Computed values

rock-salt HgSe (Fm-3m), started as I4/mmm; MS2; volume: 23.1 Å³ per atom [experiment: HgSe (F-43m): volume = 28.15 Å³/atom (diffraction)]